compound & symmetry & experimental value & functional & remark & result \\
\hline
B1 calcium telluride & - & a = 6.358 Å (cubic) & HSE06 hybrid DFT & - & lattice parameter a 6.378 angstrom \\
InTi$_2$C MAX phase & - & a = 3.134, c = 14.077 Å (polycrystal, X-ray diffraction) & MS2 & - & lattice parameter a 3.121 angstrom; unit-cell parameter c 14.070 angstrom \\
Tl3AsSe3 & R3m & a = 9.8, c = 7.08 Å & r2SCAN meta-GGA & - & lattice parameter a 10.081 angstrom; unit-cell parameter c 7.191 angstrom \\
Ba$_5$B$_3$O$_9$F & Pnma & a = 7.608, b = 14.83, c = 10.287 Å (orthorhombic, Sr5(BO3)3F type, Pnma setting, X-ray diffraction, on the paper's own axes) & optB88-vdW & - & lattice parameter a 7.594 angstrom; b lattice parameter 14.831 angstrom; unit-cell parameter c 10.324 angstrom \\
InKSe$_2$ & C2/c & - & HSEsol & - & lattice parameter a 11.420 angstrom; b lattice parameter 11.424 angstrom; unit-cell parameter c 15.562 angstrom; unit-cell angle β 99.80 deg \\
BaMn2Sb2 & I4/mmm & a = 4.397, c = 14.33 Å (tetragonal ThCr2Si2-type, single crystal, 300 K, single-crystal XRD) & r2SCAN meta-GGA & - & lattice parameter a 4.424 angstrom; unit-cell parameter c 14.398 angstrom \\
niobium pentaiodide (NbI$_5$) & P-1 & a = 7.591, b = 10.322, c = 6.977 Å (X-ray diffraction, on the paper's own axes) & revPBE+D3 & - & lattice parameter a 6.872 angstrom; b lattice parameter 7.462 angstrom; unit-cell parameter c 10.146 angstrom; interaxial angle alpha 108.91 deg; unit-cell angle β 90.72 deg; interaxial angle gamma 116.46 deg \\
fluorite-type lanthanum dihydride & - & a = 5.67 Å (β (fluorite), 300 K) & PBE+D3 & - & lattice parameter a 5.601 angstrom \\
Nb$_2$CuTl$_3$Se$_{12}$ & P2$_1$/c & - & RPBE & it relaxed far from the starting structure & lattice parameter a 10.659 angstrom; b lattice parameter 16.378 angstrom; unit-cell parameter c 19.461 angstrom; unit-cell angle β 123.41 deg \\
HoIr2 & Fd-3m & a = 7.503 Å (diffraction) & DFT (PBE) & - & lattice parameter a 7.558 angstrom \\
AgTlTe$_2$ & I-4m2 & a = 3.92, c = 15.22 Å (298 K) & r2SCAN+D4 & - & lattice parameter a 3.535 angstrom; unit-cell parameter c 18.787 angstrom \\
wurtzite CdS & P63mc & a = 4.14 Å & r2SCAN0 & - & lattice parameter a 4.151 angstrom; unit-cell parameter c 6.736 angstrom \\
monoclinic Ni$_3$Ta & - & a = 4.532, b = 5.125, c = 8.632 Å (quoted cell, on the paper's own axes) & MS2 & - & lattice parameter a 4.482 angstrom; b lattice parameter 5.053 angstrom; unit-cell parameter c 8.523 angstrom; unit-cell angle β 100.92 deg \\
hexagonal lanthanum bromide & - & a = 7.97, c = 4.51 Å (Y(OH)3 type) & PBE+D3 & - & lattice parameter a 7.931 angstrom; unit-cell parameter c 4.496 angstrom \\
spinel mercury chromium selenide & - & a = 10.753 Å (cubic) & r2SCAN meta-GGA & - & lattice parameter a 10.828 angstrom \\
osmium tetroxide (OsO$_4$) & C2/c & - & vdW-DF3-opt2 & - & lattice parameter a 9.307 angstrom; b lattice parameter 4.427 angstrom; unit-cell parameter c 8.477 angstrom; unit-cell angle β 116.55 deg \\
AgHf & P4/nmm & - & r2SCAN-L & - & lattice parameter a 3.429 angstrom; unit-cell parameter c 6.655 angstrom \\
Mn$_2$BaP$_2$ & I4/mmm & a = 4.038, c = 13.065 Å (ThCr2Si2-type tetragonal, 300 K, powder XRD) & BEEF-vdW & - & lattice parameter a 4.005 angstrom; unit-cell parameter c 12.973 angstrom \\
D024 Pd$_3$Zr & P6$_3$/mmc & a = 5.61 Å (hP16) & rVV10 & - & lattice parameter a 5.732 angstrom; unit-cell parameter c 9.416 angstrom \\
KAg2SbS4 & I-42m & a = 6.886, c = 8.438 Å (crystal structure determination) & r2SCAN meta-GGA & - & lattice parameter a 6.856 angstrom; unit-cell parameter c 8.645 angstrom \\
aluminum bromide (AlBr$_3$) & P2$_1$/c & - & r2SCAN meta-GGA & - & lattice parameter a 7.584 angstrom; b lattice parameter 7.207 angstrom; unit-cell parameter c 10.445 angstrom \\
Th3P4-type La$_3$Te$_4$ & - & a = 9.626 Å (cubic Th3P4 type, 300 K, powder XRD Rietveld) & rev-vdW-DF2 & - & lattice parameter a 9.623 angstrom \\
Rb$_3$Ti$_3$O$_{20}$P$_5$ & Pca2$_1$ & a = 18.297, b = 6.304, c = 14.794 Å (orthorhombic, single crystal, 296.15 K, single-crystal XRD, on the paper's own axes) & r2SCANh & - & lattice parameter a 18.314 angstrom; b lattice parameter 6.299 angstrom; unit-cell parameter c 14.806 angstrom \\
vysotskite (palladium sulfide) & P4$_2$/m & a = 6.43, c = 6.63 Å (tetragonal) & vdW-DF3-opt2 & - & lattice parameter a 6.463 angstrom; unit-cell parameter c 6.635 angstrom \\
triclinic ruthenium tetraphosphide & - & a = 4.713 Å (diffraction, on the paper's own axes) & HSE06+D3 & - & lattice parameter a 4.650 angstrom; b lattice parameter 7.063 angstrom; unit-cell parameter c 7.423 angstrom; interaxial angle alpha 111.19 deg; unit-cell angle β 90.37 deg; interaxial angle gamma 100.39 deg \\
Heusler SnHfRu$_2$ & Fm-3m & - & AM05 & - & lattice parameter a 6.359 angstrom \\
zinc-blende AlAs & F-43m & a = 5.662 Å & r2SCAN+D4 & - & lattice parameter a 5.660 angstrom \\
beta-PbO2 & P42/mnm & a = 4.946, c = 3.379 Å (rutile) & r2SCAN+rVV10 & - & lattice parameter a 4.958 angstrom; unit-cell parameter c 3.406 angstrom \\
skutterudite rhodium triarsenide & - & a = 8.443 Å & vdW-DF2 & - & lattice parameter a 8.875 angstrom \\
SnTl$_2$S$_3$ & C2/m & - & LAK & - & lattice parameter a 23.843 angstrom; b lattice parameter 3.951 angstrom; unit-cell parameter c 7.648 angstrom; unit-cell angle β 93.33 deg \\
iridium disulfide (IrS$_2$) & Pnma & a = 19.791, b = 3.567, c = 5.624 Å (diffraction, on the paper's own axes) & r2SCAN0 & - & lattice parameter a 19.724 angstrom; b lattice parameter 3.558 angstrom; unit-cell parameter c 5.615 angstrom \\
rock salt gadolinium arsenide & - & a = 5.862 Å (298 K) & HSE06 hybrid DFT & - & lattice parameter a 5.887 angstrom \\